DFT results

Sr2Nb2O7 in Cmc21 (-1% biaxial strain in the (100) plane) was studied in PET-OMAD-S (machine-learned potential), where its average volume per atom equals 14 Å³/atom. When unstrained Sr2Nb2O7 (Cmc21) is measured, the volume is 13.58 Å³/atom (diffraction).
L12 FePt₃ in No. 221 was studied in EAM (force field), where its average volume per atom equals 14 Å³/atom. In the lab, it shows a volume of 14.42 Å³/atom (diffraction).
Within DFT (r2SCAN), tantalum telluride (TaTe₂) in No. 205 is found to have an average volume per atom of 27 Å³/atom. When TaTe2 (C2/m) is measured, the volume is 26.32 Å³/atom (diffraction).
Within SevenNet-0 (machine-learned potential), lead titanium tin oxide (Pb₂TiSnO₆) in No. 25 (-2.4% biaxial strain in the (001) plane) (remark: doubtful: it relaxed to a cell whose proportions differ from the given one's by over 8%) is found to have an average volume per atom of 15 Å³/atom.
Within MACE-MPA-0 (machine-learned potential), Tl₃I₂Br in No. 187 is found to have an average volume per atom of 43 Å³/atom.
Within MACE-MPA-0 (machine-learned potential), ordered ScTa₀.₅Nb₀.₅O₄ in No. 3 (-2.4% uniaxial strain along [100]) is found to have an average volume per atom of 12 Å³/atom.
Within DFT-PBEsol, BaSrCdAs2 in P3m1 is found to have an average volume per atom of 30 Å³/atom.
magnesium zirconium oxide (MgZrO₃) in No. 140 was studied in MACE-MPA-0 (machine-learned potential), where its average volume per atom equals 13 Å³/atom.
Within PET-OMat-S (machine-learned potential), CoAl intermetallic in No. 187 is found to have an average volume per atom of 12 Å³/atom.
Within DFT (r2SCAN), tantalum vanadium phosphide (TaVP₂) in No. 5 (-1% biaxial strain in the (001) plane) is found to have an average volume per atom of 14 Å³/atom.
thallium gallium selenide (TlGaSe₂) in No. 23 (+2% uniaxial strain along [010]) was studied in PET-OMat-S (machine-learned potential), where its average volume per atom equals 28 Å³/atom. As measured, unstrained TlGaSe2 (I4/mcm) has a volume of 26.01 Å³/atom (diffraction).
Nb3Ta3PtAl in R3 was studied in PW91, where its average volume per atom equals 18 Å³/atom.
Ni₃Cu₃Sn₂ intermetallic in No. 6 was studied in PET-OMat-S (machine-learned potential), where its average volume per atom equals 14 Å³/atom.
Within DFT-PBEsol, LaYTa2O8 in P2 is found to have an average volume per atom of 13 Å³/atom.
Within DFT-PBEsol, nickel boride (Ni₄B₃) in No. 62 (-2% biaxial strain in the (001) plane) is found to have an average volume per atom of 8 Å³/atom. Measurements on unstrained Ni4B3 (Pnma) find a volume of 8.36 Å³/atom (diffraction).
Within DFT (LDA), zirconium telluride (ZrTe₂) in No. 164 (at 4 GPa) is found to have an average volume per atom of 26 Å³/atom.
Within BLYP, cubic TiSrO₃ is found to have an average volume per atom of 13 Å³/atom. As measured, TiSrO3 (Pm-3m) has a volume of 11.85 Å³/atom (diffraction).
Within DFT-PBE, calcite-type ZnCO₃ (-3% biaxial strain in the (10-10) plane) is found to have an average volume per atom of 9 Å³/atom. When unstrained ZnCO3 (R-3c) is measured, the volume is 9.39 Å³/atom (diffraction).
RhCu₃ intermetallic in No. 67 (at 6 GPa) was studied in DFT-PBEsol, where its average volume per atom equals 12 Å³/atom.
Within PET-MAD-S 1.6 (machine-learned potential), Ba3Zr2S7 in I4/mmm (-1.6% biaxial strain in the (001) plane) is found to have an average volume per atom of 26 Å³/atom. In experiments on unstrained Ba3Zr2S7 (I4/mmm), the volume is 26.55 Å³/atom (295 K, diffraction).
Within SevenNet-l3i5 (machine-learned potential), zirconium titanium oxide (Zr₂TiO₆) in No. 71 is found to have an average volume per atom of 11 Å³/atom.
Within DFT-PBEsol, Cs2SnI6 in Fm-3m (+1% uniaxial strain along [001]) is found to have an average volume per atom of 43 Å³/atom. In experiments on unstrained Cs2SnI6 (Fm-3m), the volume is 43.67 Å³/atom (293 K, diffraction).
ordered In₀.₅Ga₀.₅P in No. 186 (at 2 GPa) was studied in PET-OMat-S (machine-learned potential), where its average volume per atom equals 22 Å³/atom.
Within CHGNet 0.3.0 (machine-learned potential), cubic In₂Ge₂O₇ (+1.2% biaxial strain in the (001) plane) is found to have an average volume per atom of 11 Å³/atom. Experiment gives unstrained In2Ge2O7 (C2/m) a volume of 12.73 Å³/atom (300 K, diffraction).
Within SevenNet-0 (machine-learned potential), CrZn2Te3 in Imm2 (at 1.5 GPa) is found to have an average volume per atom of 29 Å³/atom.
Within PET-MAD-S 1.6+D3(BJ) (machine-learned potential), CdI2-type HfSe₂ (-1.6% uniaxial strain along [11-20]) is found to have an average volume per atom of 25 Å³/atom.
Within DFT (LDA), ordered Si₀.₅Ge₀.₂₅Sn₀.₂₅ in No. 187 is found to have an average volume per atom of 23 Å³/atom.
Bi₃SbTe₆ in No. 160 (+2% biaxial strain in the (0001) plane) was studied in PBE+D3(BJ), where its average volume per atom equals 34 Å³/atom.
Within DFT-PBEsol, ordered Cd₀.₅Hg₀.₂₅Zn₀.₂₅S in No. 156 is found to have an average volume per atom of 24 Å³/atom.
rocksalt SnTe in No. 225 (-3% biaxial strain in the (001) plane) was studied in DFT (r2SCAN), where its average volume per atom equals 30 Å³/atom. Measurements on unstrained SnTe (Fm-3m) find a volume of 31.55 Å³/atom (diffraction).
Within DFT-PBEsol, SnGe₂S₃ in No. 8 is found to have an average volume per atom of 21 Å³/atom.
Within DFT-PBE, rocksalt GaN in No. 225 is found to have an average volume per atom of 10 Å³/atom. In the lab, GaN (P63mc) shows a volume of 11.52 Å³/atom (diffraction).